First-principles data

Q: What does EAM (force field) give for copper (biaxially strained by +1.5% in the (110) plane)?
A: The volume per atom is 12.3 Å3/atom.
When unstrained Cu (Fm-3m) is measured, the volume is 11.49 Å³/atom (180 K, diffraction).

Task: estimate the SevenNet-l3i5 (machine-learned potential) result for Al (space group Fm-3m) (at 9 GPa).
Answer: volume per atom 15.0 Å3/atom
As measured, Al (Fm-3m) at ambient pressure has a volume of 16.60 Å³/atom (diffraction).

Task: estimate the DFT (PBEsol) result for MgPtAgGa (space group F-43m).
Answer: volume per atom 15.9 Å3/atom

Q: What does DFT (PBE) give for MgCoGe2N4 (space group Cm)?
A: The volume per atom is 13.5 Å3/atom.

Task: estimate the r2SCAN+D4 result for hexagonal copper indium diselenide (space group P6₃/mmc).
Answer: volume per atom 26.0 Å3/atom
As measured, CuInSe2 (I-42d) has a volume of 24.29 Å³/atom (diffraction).

Task: estimate the DFT (PBEsol) result for tetragonal ordered GeS₀.₅Te₀.₅ (space group P4/mmm).
Answer: volume per atom 22.7 Å3/atom

Q: What does PBE+U give for Na3CrB2O6 (space group P21/c)?
A: The volume per atom is 11.2 Å3/atom.

Q: What does r2SCAN+rVV10 give for tetragonal ordered Si₀.₇₅Ge₀.₂₅ (space group P4̄m2)?
A: The volume per atom is 20.6 Å3/atom.

Q: What does PET-OMat-S (machine-learned potential) give for hexagonal Co₄InZn (space group P6̄m2)?
A: The volume per atom is 13.1 Å3/atom.

Q: What does PET-OMat-S (machine-learned potential) give for orthorhombic W₂CoNi (space group Pmmm)?
A: The volume per atom is 13.3 Å3/atom.

Task: estimate the DFT (PBE) result for orthorhombic NbNi₃ (space group Pmmn) (biaxially strained by -2% in the (001) plane).
Answer: volume per atom 12.1 Å3/atom
In experiments on unstrained NbNi3 (Pmmn), the volume is 12.44 Å³/atom (diffraction).

Task: estimate the GFN1-xTB (tight binding) result for SnSi7 (space group Cm).
Answer: volume per atom 23.0 Å3/atom

Task: estimate the PBE+U result for monoclinic Sn₂VMn₃O₈ (space group C2/m).
Answer: volume per atom 13.1 Å3/atom

Task: estimate the DFT (PBE) result for tetragonal ordered Zr₀.₅Ti₀.₅N (space group P4/mmm) (+0.5% [001] uniaxial strain).
Answer: volume per atom 11.0 Å3/atom

Q: What does GFN1-xTB (tight binding) give for PbSe (space group Cmcm) (at 4 GPa) (remark: doubtful: it relaxed to a cell whose proportions differ from the given one's by over 8%)?
A: The volume per atom is 24.4 Å3/atom.
Measurements on PbSe (Fm-3m) at ambient pressure find a volume of 28.67 Å³/atom (298 K, diffraction).

Task: estimate the PBE+D3(BJ) result for trigonal HfZrSnS₆ (space group P3m1) (biaxially strained by +1.5% in the (0001) plane).
Answer: volume per atom 22.4 Å3/atom

Q: What does DFT (PBEsol) give for GeSiO4 (space group C2) (-2% biaxial strain in the (001) plane)?
A: The volume per atom is 15.1 Å3/atom.

Q: What does PET-OMat-S (machine-learned potential) give for orthorhombic PtCoSi₂ (space group Pmc2₁)?
A: The volume per atom is 13.5 Å3/atom.

Task: estimate the PBE+U result for monoclinic LiCoV₃O₈ (space group C2/m).
Answer: volume per atom 11.8 Å3/atom

Q: What does r2SCAN meta-GGA give for cubic PtInAl (space group F4̄3m) (biaxially strained by +2.4% in the (001) plane)?
A: The volume per atom is 20.0 Å3/atom.

Task: estimate the DFT (PBEsol) result for orthorhombic MgAgCu (space group Imma).
Answer: volume per atom 16.3 Å3/atom

Task: estimate the PET-MAD-S 1.6 (machine-learned potential) result for monoclinic dicopper tin trisulfide (biaxially strained by -1% in the (001) plane).
Answer: volume per atom 19.7 Å3/atom
Measurements on unstrained Cu2SnS3 (Cc) find a volume of 20.11 Å³/atom (diffraction).

Q: What does DFT (PBEsol) give for Ruddlesden–Popper Ba₃Zr₂O₇?
A: The volume per atom is 15.8 Å3/atom.

Task: estimate the DFT (PBEsol) result for trigonal ordered CuIn₀.₅Ga₀.₅O₂ (space group P3̄m1) (biaxially strained by +1.2% in the (0001) plane).
Answer: volume per atom 12.5 Å3/atom

Task: estimate the DFT-LDA result for tetragonal Zr₃GeO₈ (space group I4̄2m) (biaxially strained by -1.6% in the (001) plane).
Answer: volume per atom 10.4 Å3/atom
Experimentally, unstrained Zr3GeO8 (I-42m) has a volume of 10.91 Å³/atom (diffraction).

Task: estimate the DFT (PBE) result for PbCdF4 (space group P4/mmm).
Answer: volume per atom 15.7 Å3/atom

Q: What does DFT (PBEsol) give for cristobalite-type boron arsenate (biaxially strained by +1.5% in the (110) plane)?
A: The volume per atom is 11.8 Å3/atom.
Experimentally, unstrained BAsO4 (I-4) has a volume of 11.26 Å³/atom (diffraction).

Task: estimate the r2SCAN+rVV10 result for rhombohedral diphosphorus triselenide (space group R3̄m).
Answer: volume per atom 20.9 Å3/atom

Q: What does r2SCAN meta-GGA give for Co3Ni2Si10 (space group R-3m) (-1% uniaxial strain along [1-100])?
A: The volume per atom is 12.6 Å3/atom.

Q: What does DFT (PBE) give for rhombohedral AuLuSSe (space group R3m)?
A: The volume per atom is 24.5 Å3/atom.

Task: estimate the r2SCAN meta-GGA result for Mg2Cd4S3Se3 (space group P3m1) (at 6 GPa).
Answer: volume per atom 24.0 Å3/atom

Q: What does GFN1-xTB (tight binding) give for hexagonal ordered NbS₀.₅Se₁.₅ (space group P6̄m2)?
A: The volume per atom is 17.2 Å3/atom.